Simulation summary

* CuCo3Ni2 in Amm2: PET-OMat-S (machine-learned potential) volume 11.0 Å^3/atom
* ordered In₀.₇₅Al₀.₂₅P₀.₇₅As₀.₂₅ in P3m1, trigonal: DFT (PBEsol) volume 24.7 Å^3/atom
* Ba₄Hf₃RuO₁₂ in P4/mmm, tetragonal: SevenNet-l3i5 (machine-learned potential) volume 14.5 Å^3/atom
* Cd2HgSSe2 in Cmc21: DFT (r2SCAN) volume 28.0 Å^3/atom
* CB₄Cl₆O in R3m, rhombohedral, at 4 gigapascals: DFT-LDA volume 16.4 Å^3/atom; vs observed: CB4Cl6O (R3m) at ambient pressure: volume = 22.69 Å³/atom (292 K, diffraction)
* Ba₃GeAlSn₂ in Imm2, orthorhombic: r²SCAN+D3(BJ) volume 34.4 Å^3/atom
* C8H10ClNO in P-1: r²SCAN+D3(BJ)-ATM volume 9.2 Å^3/atom
* Zr₄SnC₂Sb in P6̄m2, hexagonal, at 9 gigapascals: DFT (PBEsol) volume 16.6 Å^3/atom
* ZnSiO₃ in R3̄c, rhombohedral: DFT (PBEsol) volume 8.4 Å^3/atom; vs observed: ZnSiO3 (C2/c): volume = 11.05 Å³/atom (diffraction)
* HgF in I4/mmm, tetragonal, at 0.5 gigapascals: rev-vdW-DF2 volume 18.6 Å^3/atom; vs observed: HgF (I4/mmm) at ambient pressure: volume = 18.25 Å³/atom (diffraction)
* LiYbTe₂ in R3̄m, rhombohedral: BEEF-vdW volume 28.3 Å^3/atom
* CsNaPdSi₂ in P6̄m2, hexagonal: DFT-LDA volume 34.0 Å^3/atom
* PdPtNi₄B₂ in Amm2, orthorhombic: PET-OMat-S (machine-learned potential) volume 10.6 Å^3/atom
* AgAlTe2 in Amm2: MACE-MPA-0 (machine-learned potential) volume 32.2 Å^3/atom; vs observed: AgAlTe2 (I-42d): volume = 29.31 Å³/atom (diffraction)
* ScBi3Sb2Te9 in P3m1, +0.5% uniaxial strain along [11-20]: SevenNet-l3i5+D3(BJ) (machine-learned potential) volume 32.1 Å^3/atom
* ordered Na₀.₅Li₀.₅TaO₃ in R3, rhombohedral, ordering with R3 symmetry, 23% of pairs unlike: r²SCAN+D3(BJ) volume 12.0 Å^3/atom